When FeSi-type RuSi [P213] is calculated with GGA-PBE, the compression modulus is 216 GPa. We ran GGA-PBEsol on LiCuBi₂S₆ [R3] (+2.4% biaxial strain in the (0001) plane, other dimensions held) and found that its theoretical E_g is 0.00 eV. We ran LDA on RhPt₂Pd₂Au₃ [P2/m] (-2% biaxial strain in the (001) plane) and found that its DOS near E_F (about ±0.2 eV) is 1.277 states/eV per atom. We ran PET-OMAD-S (machine-learned potential) on α-GeTe [R3m] and found that its volume per atom is 26.1 A^3/atom. As measured, GeTe (Fm-3m) has a volume of 27.27 Å³/atom (diffraction). When RuMo4 [I4/mmm] (at 3 GPa) is calculated with GGA-PBEsol, the DOS near E_F (about ±0.2 eV) is 0.852 states/eV per atom. When MgZrO₃ [I4/mcm] is calculated with PET-OMat-S (machine-learned potential), the volume per atom is 12.7 A^3/atom. When NaNO2 [Imm2] is calculated with PBEsol+D3, the theoretical E_g is 2.31 eV. When it is measured, the optical gap is 3.22 eV (77 K, optical absorption onset). When YScIn2N4 [Fmmm] is calculated with GGA-PBE, the theoretical lowest direct bandgap is 1.323 eV. When Fe₃CoPtNi [P3m1] is calculated with LDA, the lattice constant a is 3.962 angstrom, the cell length c is 4.966 angstrom, the density ρ is 11.81 g cm⁻³, the average nearest-neighbor distance is 2.364 angstrom, the shortest Pt–neighbor distance in the first coordination shell is 2.472 angstrom and the longest center-to-vertex distance in the Pt coordination polyhedron is 2.737 angstrom. We ran GGA-PBEsol on TaNbN₂ [Imm2] (+2.4% biaxial strain in the (001) plane, other dimensions held) and found that its strain energy per atom is 31.45 meV per atom and its average in-plane normal stress (+ tensile, − compressive) is 19.03 GPa. When CaF2-type NiSi₂ (+1.5% uniaxial strain along [001]) is calculated with LDA, the lowest ω_opt(Γ) (< 0 if imaginary) is 311.9 1/cm. We ran GGA-PBEsol on alpha-CaF₂ (-2% biaxial strain in the (001) plane) and found that its static ε_r is 7.3. In experiments on unstrained CaF2 (fluorite, Fm-3m), the static permittivity is 6.79 (at radio frequency).